{"compound": "V2NiRu7Si6", "space_group": "Fmm2", "system": "(001)-plane biaxial strain: -2.25%", "method": "MACE-MPA-0 (machine-learned potential)", "volume [Å³ per atom]": 12.5}
{"compound": "Hg2Cd4S3Se3", "space_group": "P3m1", "system": "(0001)-plane biaxial strain: +0.8%", "method": "HSE06 hybrid DFT", "strain normal to the (0001) plane [%]": -0.667}
{"compound": "Ru2Pt2PdMn2Ni", "space_group": "C2/m", "method": "DFT-LDA", "remark": "doubtful: it includes the strain energy of another functional's geometry", "formation energy [eV per atom]": 0.09}
{"compound": "GaSeBr7", "space_group": "Pc", "method": "SevenNet-l3i5+D3(BJ) (machine-learned potential)", "volume [Å³ per atom]": 33.7, "experiment": "volume = 33.69 Å³/atom (208 K, diffraction)"}
{"compound": "Mg2GdPd", "space_group": "I4/mmm", "method": "HSE06 hybrid DFT", "net magnetic moment [μB per atom]": 0.00}
{"compound": "KAgO2", "space_group": "Pmmm", "system": "(001)-plane biaxial strain: -3%", "method": "PBEsol+D3", "calculated band gap [eV]": 0.80}
{"compound": "Zn2BiSbO6", "space_group": "R-3", "method": "r2SCAN meta-GGA", "median energy of the optical transitions [eV]": 7.263}
{"compound": "Pt6PbAl", "space_group": "P4/mmm", "method": "GGA-PBEsol", "elastic constant C33 [GPa]": 301.0, "elastic constant C44 [GPa]": 76.56, "Poisson's ratio (Hill average)": 0.357, "longitudinal speed of sound in a polycrystal [km/s]": 4.127, "transverse speed of sound in a polycrystal [km/s]": 1.946, "elastic Debye temperature [K]": 260.4}
{"compound": "Ca5Pb4Al", "space_group": "P4/mmm", "method": "r2SCAN meta-GGA", "density of states within about 0.2 eV of the Fermi level [states/eV per atom]": 0.365}
{"compound": "LiYbAg2P2", "space_group": "P-3m1", "method": "GGA-PBEsol", "volume [Å³ per atom]": 16.7}
{"compound": "Mn2Ag3Al", "space_group": "P4mm", "method": "GGA-PBEsol", "volume [Å³ per atom]": 15.2}
{"compound": "xenon", "space_group": "P63/mmc", "system": "under 3 GPa pressure", "method": "HSEsol", "calculated band gap [eV]": 7.39, "experiment": "Xe (Fm-3m) at ambient pressure: band gap = 9.29 eV"}
{"compound": "KMg4Bi3", "space_group": "R-3m", "method": "HSEsol", "calculated smallest direct gap [eV]": 0.437}
{"compound": "silicon tetrafluoride", "space_group": "I-43m", "method": "RS-DDH", "calculated smallest direct gap [eV]": 15.34}
{"compound": "Sn3Se4", "space_group": "Pbam", "system": "lattice parameters set to Pb3Se4 values", "method": "HSE06 hybrid DFT", "calculated band gap [eV]": 0.00}
{"compound": "C4H11NO2Te", "space_group": "Pmn21", "method": "TPSS", "remark": "doubtful: it includes the strain energy of another functional's geometry", "formation energy [eV per atom]": -0.19}
{"compound": "Cd2Hg2ZnSe5", "space_group": "I-4m2", "method": "PET-OMAD-S (machine-learned potential)", "shear modulus (Hill average) [GPa]": 16.25, "Young's modulus (Hill average) [GPa]": 44.23, "elastic constant C11 [GPa]": 78.78, "elastic constant C12 [GPa]": 31.82, "elastic constant C13 [GPa]": 47.19, "elastic constant C33 [GPa]": 66.34}
{"compound": "WFe2Ni5", "space_group": "I4/mmm", "method": "r2SCAN meta-GGA", "formation energy [eV per atom]": 0.07}
{"compound": "C6H14CuN4O12", "space_group": "P-1", "method": "vdW-DF-C09", "largest spin moment on one atom [μB]": 0.608}
{"compound": "TiIrNi2Ge2", "space_group": "P4mm", "method": "PET-OMat-S (machine-learned potential)", "remark": "without LO-TO splitting", "highest zone-center phonon frequency [cm⁻¹]": 298}
{"compound": "Ir5CuAl4", "space_group": "P4/mmm", "system": "(001)-plane biaxial strain: -1%", "method": "r2SCAN meta-GGA", "lattice constant a [Å]": 2.957, "lattice constant c [Å]": 15.07, "density [g/cm³]": 14.28, "mean distance to the nearest neighbour [Å]": 2.548, "shortest distance from Cu to its first shell of neighbours [Å]": 2.600, "longest distance from Cu to its first shell of neighbours [Å]": 2.957}
{"compound": "Pt2CuAl", "space_group": "Cmmm", "method": "GGA-PBEsol", "longitudinal speed of sound in a polycrystal [km/s]": 4.758, "transverse speed of sound in a polycrystal [km/s]": 2.393, "elastic Debye temperature [K]": 334.3}
{"compound": "InAlP2", "space_group": "P3m1", "system": "on the lattice of InAlAs2", "method": "HSE06 hybrid DFT", "calculated smallest direct gap [eV]": 1.764, "hole mass (harmonic mean over directions) [m_e]": 0.277, "experiment": "In0.5Al0.5P (zincblende random alloy, F-43m): smallest direct gap = 2.6 eV (film, low-temperature optical absorption)"}
{"compound": "Sc2Cu2Ga", "space_group": "P4/mbm", "system": "+2.4% [110] uniaxial strain", "method": "PET-OMat-S (machine-learned potential)", "energy relative to the unstrained cell [meV/atom]": 2.766, "uniaxial stress, positive in tension [GPa]": 2.182}